{"formula": "GaAlO2", "sg": "R-3m", "case": "+2.4% uniaxial strain along [1-100]", "xc": "AM05", "near-Fermi-level density of states (DOS, window half-width ≈ 0.2 eV) [states/eV per atom]": 0.030, "elastic strain energy [meV/atom]": 5.257, "uniaxial stress (tension positive) [GPa]": 6.839}
{"formula": "FeIr2Rh", "sg": "I-4m2", "case": "at 4 GPa", "xc": "HSE06", "near-Fermi-level density of states (DOS, window half-width ≈ 0.2 eV) [states/eV per atom]": 0.446, "spin polarisation of the electronic states near the Fermi level [%]": 5.18, "maximum local spin moment [μB]": 3.594}
{"formula": "Co4Pd", "sg": "Immm", "xc": "PBEsol", "near-Fermi-level density of states (DOS, window half-width ≈ 0.2 eV) [states/eV per atom]": 1.069, "spin polarisation of the electronic states near the Fermi level [%]": -72.32, "G_VRH [GPa]": 102.3, "Hill Young's modulus EH [GPa]": 266.5, "maximum local spin moment [μB]": 1.779, "Poisson's ratio (Hill)": 0.303}
{"formula": "LaTeSe2O", "sg": "P4/nmm", "xc": "r²SCAN", "near-Fermi-level density of states (DOS, window half-width ≈ 0.2 eV) [states/eV per atom]": 0.145, "G_VRH [GPa]": 29.77, "Hill Young's modulus EH [GPa]": 77.25, "c11 [GPa]": 119.2, "c12 [GPa]": 74.85, "c13 [GPa]": 27.77}
{"formula": "BaLi2AgZn", "sg": "I4mm", "xc": "PBEsol", "near-Fermi-level density of states (DOS, window half-width ≈ 0.2 eV) [states/eV per atom]": 0.529}
{"formula": "ZrTiW", "sg": "Imma", "xc": "r²SCAN", "near-Fermi-level density of states (DOS, window half-width ≈ 0.2 eV) [states/eV per atom]": 1.357, "intraband plasma frequency ωp (isotropic average) [eV]": 3.410, "direction-averaged resistivity scaling figure of merit (ρ0λ) [10⁻¹⁶ Ω m²]": 12.14}
{"formula": "Ta2CN", "sg": "P-3m1", "xc": "OFR2", "near-Fermi-level density of states (DOS, window half-width ≈ 0.2 eV) [states/eV per atom]": 0.458}
{"formula": "TaMoSSe3", "sg": "P3m1", "xc": "HSE06+D3(BJ)", "near-Fermi-level density of states (DOS, window half-width ≈ 0.2 eV) [states/eV per atom]": 0.350, "G_VRH [GPa]": 42.59, "Hill Young's modulus EH [GPa]": 105.1, "c11 [GPa]": 206.4, "c12 [GPa]": 56.19, "c13 [GPa]": 12.93}
{"formula": "MgPd2Zn", "sg": "Cmmm", "xc": "HSE06", "near-Fermi-level density of states (DOS, window half-width ≈ 0.2 eV) [states/eV per atom]": 0.219, "average vF [10⁵ m/s]": 10.31}
{"formula": "OsPt5", "sg": "Cmmm", "xc": "LDA", "near-Fermi-level density of states (DOS, window half-width ≈ 0.2 eV) [states/eV per atom]": 1.329}
{"formula": "Ba2Fe2Rh2BiAs3", "sg": "C2", "xc": "MS-B86bl", "near-Fermi-level density of states (DOS, window half-width ≈ 0.2 eV) [states/eV per atom]": 0.513}
{"formula": "Sn2AsSe", "sg": "R-3m", "xc": "r²SCAN", "near-Fermi-level density of states (DOS, window half-width ≈ 0.2 eV) [states/eV per atom]": 0.510, "average vF [10⁵ m/s]": 6.989, "intraband plasma frequency ωp (isotropic average) [eV]": 6.047, "in-plane Drude plasma frequency [eV]": 6.208, "Drude plasma energy ħω_p along the c axis [eV]": 5.711, "direction-averaged resistivity scaling figure of merit (ρ0λ) [10⁻¹⁶ Ω m²]": 11.59}
{"formula": "Mo2Ru3Al", "sg": "P4/mmm", "xc": "PBEsol", "near-Fermi-level density of states (DOS, window half-width ≈ 0.2 eV) [states/eV per atom]": 0.901, "G_VRH [GPa]": 115.2, "Hill Young's modulus EH [GPa]": 302.8, "c11 [GPa]": 443.1, "c12 [GPa]": 134.1, "c13 [GPa]": 239.3}
{"formula": "Co2Sn2Ge", "sg": "P-3m1", "case": "on the lattice of Co2Al2Ge", "xc": "TPSS", "near-Fermi-level density of states (DOS, window half-width ≈ 0.2 eV) [states/eV per atom]": 0.334}
{"formula": "YIr2GeP", "sg": "I4mm", "xc": "AM05", "near-Fermi-level density of states (DOS, window half-width ≈ 0.2 eV) [states/eV per atom]": 0.345}
{"formula": "Ba2P", "sg": "I41/amd", "xc": "r²SCAN", "near-Fermi-level density of states (DOS, window half-width ≈ 0.2 eV) [states/eV per atom]": 0.674, "intraband plasma frequency ωp (isotropic average) [eV]": 2.004, "in-plane Drude plasma frequency [eV]": 2.126, "Drude plasma energy ħω_p along the c axis [eV]": 1.734, "direction-averaged resistivity scaling figure of merit (ρ0λ) [10⁻¹⁶ Ω m²]": 42.33, "in-plane ρ0 × λ (⊥ c) [10⁻¹⁶ Ω m²]": 37.87}
{"formula": "Ta2CrMn2V", "sg": "C2/m", "xc": "BLYP", "near-Fermi-level density of states (DOS, window half-width ≈ 0.2 eV) [states/eV per atom]": 1.097, "spin polarisation of the electronic states near the Fermi level [%]": 18.05, "maximum local spin moment [μB]": 0.933}
{"formula": "HfTiSe2Te2", "sg": "Pm", "case": "+1.5% biaxial strain in the (100) plane, other dimensions held", "xc": "rVV10", "near-Fermi-level density of states (DOS, window half-width ≈ 0.2 eV) [states/eV per atom]": 0.370, "elastic strain energy [meV/atom]": 3.757, "mean in-plane normal stress in the tension-positive convention [GPa]": 1.522}
{"formula": "CrNi2Ag", "sg": "P4/mmm", "xc": "PBEsol", "near-Fermi-level density of states (DOS, window half-width ≈ 0.2 eV) [states/eV per atom]": 0.849, "average vF [10⁵ m/s]": 3.156, "G_VRH [GPa]": 80.89, "Hill Young's modulus EH [GPa]": 213.7, "c11 [GPa]": 367.4, "c12 [GPa]": 92.99}
{"formula": "CaLaGa4", "sg": "Imm2", "xc": "HISS", "near-Fermi-level density of states (DOS, window half-width ≈ 0.2 eV) [states/eV per atom]": 0.380, "G_VRH [GPa]": 37.35, "Hill Young's modulus EH [GPa]": 93.01, "Poisson's ratio (Hill)": 0.245, "vL (polycrystal) [km s⁻¹]": 4.400, "shear sound speed (polycrystalline) [km s⁻¹]": 2.556}
{"formula": "TiZnGe", "sg": "P-6m2", "xc": "r²SCAN", "near-Fermi-level density of states (DOS, window half-width ≈ 0.2 eV) [states/eV per atom]": 0.663, "average vF [10⁵ m/s]": 3.412, "intraband plasma frequency ωp (isotropic average) [eV]": 4.098, "in-plane Drude plasma frequency [eV]": 3.405, "Drude plasma energy ħω_p along the c axis [eV]": 5.216, "direction-averaged resistivity scaling figure of merit (ρ0λ) [10⁻¹⁶ Ω m²]": 12.16}
{"formula": "NiPt", "sg": "P4/mmm", "case": "on the lattice of RuPt", "xc": "PBEsol", "near-Fermi-level density of states (DOS, window half-width ≈ 0.2 eV) [states/eV per atom]": 1.631, "average vF [10⁵ m/s]": 3.035, "spin polarisation of the electronic states near the Fermi level [%]": -64.74, "maximum local spin moment [μB]": 0.799, "measured": "unstrained Ni0.5Pt0.5 (alloy, Fm-3m): ordered moment = 0.28 μB (for Ni, magnetic diffuse neutron scattering)"}
{"formula": "V2Pt3Zn", "sg": "P4/mmm", "xc": "PBEsol+SOC", "near-Fermi-level density of states (DOS, window half-width ≈ 0.2 eV) [states/eV per atom]": 0.619}
{"formula": "Mg3GaN", "sg": "Pm-3m", "xc": "PBEsol", "near-Fermi-level density of states (DOS, window half-width ≈ 0.2 eV) [states/eV per atom]": 0.310, "G_VRH [GPa]": 53.83, "Hill Young's modulus EH [GPa]": 130.9, "c11 [GPa]": 133.9, "c12 [GPa]": 48.38, "c44 [GPa]": 62.81}